Calculated properties

compound, symmetry, system, method, volume [Å³/atom], observed
In3ScCa2O8, Cm, -, r²SCANh, 12, -
CuCo2Hf4, R-3m, +1.2% uniaxial strain along [0001], PET-MAD-S 1.6 (machine-learned potential), 17, -
In3VO6, R3, spins alternating (10-10) planes, PBEsol, 12, -
Pd3RuGe2Si2, P4mm, -0.75% biaxial strain in the (001) plane, r2SCAN, 15, -
SrO4, C2/c, -, SevenNet-l3i5 (machine-learned potential), 13, -
V3W4, R-3, -, r2SCAN, 15, -
Ni2Fe7, P-3m1, +1.2% biaxial strain in the (0001) plane, MEAM (force field), 12, -
Al5Ga3N7As, P3m1, -, PET-MAD-S 1.6 (machine-learned potential), 12, -
In2Ni3PdZr2, P-4m2, -, PBEsol, 16, -
CuAu-ordered InGaSb2, P-4m2, -, SevenNet-l3i5 (machine-learned potential), 33, -
Sn2Cu3Co3, Pmmm, -, PET-OMat-S (machine-learned potential), 14, -
In4CoPd, P4/mmm, -, MS-PBEl, 21, -
NiAs-type ScTe, P63/mmc, -, SevenNet-0 (machine-learned potential), 26, -
GaAlNi3Ta, Pmmm, -, PBEsol, 12, -
Fe4Mn, C2/m, +1.2% biaxial strain in the (001) plane, PBEsol, 11, -
PtHf3S2Se6, P2/m, -1% uniaxial strain along [010], r²SCAN+D3(BJ), 23, -
Ta2WVTe8, P3m1, -, rev-vdW-DF2, 26, -
C8H6N2O2S4, P-1, at 1.5 GPa, SevenNet-l3i5+D3(BJ) (machine-learned potential), 11, "C8H6N2O2S4 (P-1) at ambient pressure: volume = 12.81 Å³/atom (298 K, diffraction)"
Co2YSi2, I4/mmm, at 5 GPa, PBEsol, 14, -
Al2ZnS4, P-3m1, -, HSE06+D3, 20, Al2ZnS4 (Fd-3m): volume = 17.88 Å³/atom (diffraction)
LiK2As, Cmcm, -, r2SCAN, 30, -
NbLi3S2Se2, Cmm2, -1.6% biaxial strain in the (100) plane, PET-OMat-S (machine-learned potential), 29, -
BeZn4Se5, I-4, -, r2SCAN, 22, -
S, Pnnm, +1.6% biaxial strain in the (010) plane, PET-OMAD-S+D3(BJ) (machine-learned potential), 23, unstrained S (Pnnm): volume = 26.05 Å³/atom (diffraction)
C2H5N11O2, P-1, -, r²SCAN+D3(BJ)-ATM, 10, "volume = 10.44 Å³/atom (153 K, diffraction)"
MgCa4Te5, R-3m, -, HSE06, 31, -
Sc2PSe, Pmmn, +1.5% biaxial strain in the (001) plane, HSE06, 20, -
GaSCl, Amm2, -0.75% biaxial strain in the (001) plane, rev-vdW-DF2, 26, -
Zn4FeHf5, P4/mmm, -, PBEsol, 17, -
TaSiC2, P3m1, +1.6% biaxial strain in the (0001) plane, PET-MAD-S 1.6 (machine-learned potential), 12, -
InAg6Ni3Sb, Cm, -, HSE06, 16, -
RbSeO2F, P21/m, -0.8% biaxial strain in the (001) plane, MACE-MPA-0 (machine-learned potential), 22, -